1. tetragonal Mo2B (I4/mcm), -0.5% biaxial strain in the (001) plane: PBEsol mean atomic volume 11.9 Å^3/atom; vs experiment: unstrained Mo2B (I4/mcm): volume = 12.15 Å³/atom (diffraction)
2. LaYMgAl (P4mm), on the lattice of LaYAgAl: r2SCAN-L (remark: doubtful: the cell isn't fully relaxed) N(E) within ~0.2 eV of EF 0.769 states/eV per atom, mean Fermi velocity ⟨vF⟩ 2.335 10⁵ m/s
3. monoclinic CsY5S8 (cesium yttrium sulfide) (C2/m): MS-B86bl (remark: doubtful: it includes the strain energy of another functional's geometry) heat of formation -2.09 eV/atom
4. hexagonal BaSrO2 (barium strontium oxide) (P-6m2), -1% [11-20] uniaxial strain: AM05 mean atomic volume 18.4 Å^3/atom
5. trigonal TiSn3S8 (titanium tin sulfide) (P3m1), -1% [1-100] uniaxial strain: PBEsol+DMFT largest paramagnetic-state d-shell local moment at long times 0.000 μB, max. d-shell μ_inst 1.415 μB
6. 2H-MoTe2 (P63/mmc), +4.5% shear strain between [11-20] and [0001]: HSE06 computed smallest direct gap 1.443 eV; vs experiment: unstrained MoTe2 (P63/mmc): smallest direct gap = 1.03 eV (room-temperature photoluminescence)
7. ZrTiPd2 (P4/mmm), -1% biaxial strain in the (001) plane: r²SCAN N(E) within ~0.2 eV of EF 0.844 states/eV per atom, mean Fermi velocity ⟨vF⟩ 4.004 10⁵ m/s, total energy per atom referenced to zero strain 1.940 meV per atom, average in-plane stress (tensile positive) -1.863 GPa
8. trigonal Ba2CN2H2 (P-3m1): rev-vdW-DF2 heat of formation -0.75 eV/atom